Calculated properties

* tetragonal lanthanum vanadate [I41/amd, no. 141]: EV93 (remark: doubtful) directionally averaged hole effective mass (harmonic mean) 1.673 m₀
* cubic CuPt7 [Fm-3m, no. 225]: PET-OMAD-S (machine-learned potential) volume per atom 15 Å³ per atom; vs measured: volume 14.77 Å³/atom (diffraction)
* HfTi2Cu4Si4 [Imm2], +1% biaxial strain in the (010) plane: DFT (r2SCAN) density of states N(E) averaged over approximately E_F ± 0.4 eV 0.482 states/eV per atom, E_strained − E_unstrained 2.191 meV per atom, average in-plane normal stress (+ tensile, − compressive) 2.803 GPa
* triclinic C18H10Cl2 [P-1, no. 2], at a pressure of 3 GPa: r2SCAN+D3(BJ) (remark: doubtful) electron effective mass 4.49 m₀
* B2 MnPd, (001) plane strained biaxially by -1.2%: OFR2 (remark: not the ground state) volume per atom 15 Å³ per atom; vs measured: unstrained MnPd (Pm-3m): volume 15.63 Å³/atom (diffraction)
* YbScRh2Te2 [P-4m2], +1% biaxial strain in the (001) plane, other dimensions held: MS2 density of states N(E) averaged over approximately E_F ± 0.2 eV 0.569 states/eV per atom
* orthorhombic O8Ti3V [Immm, no. 71], (100) plane strained biaxially by -1.5%: DFT (r2SCAN) volume per atom 10 Å³ per atom
* orthorhombic Co2Ge3V3W [Amm2, no. 38]: DFT (PBEsol) mass density 9.418 g/cm³, avg. NN distance r_NN 2.408 Å, unit-cell parameter a 3.217 Å, lattice constant b 11.43 Å, unit-cell edge length c 6.450 Å, V-site bond length averaged over the 11 nearest neighbours 2.691 Å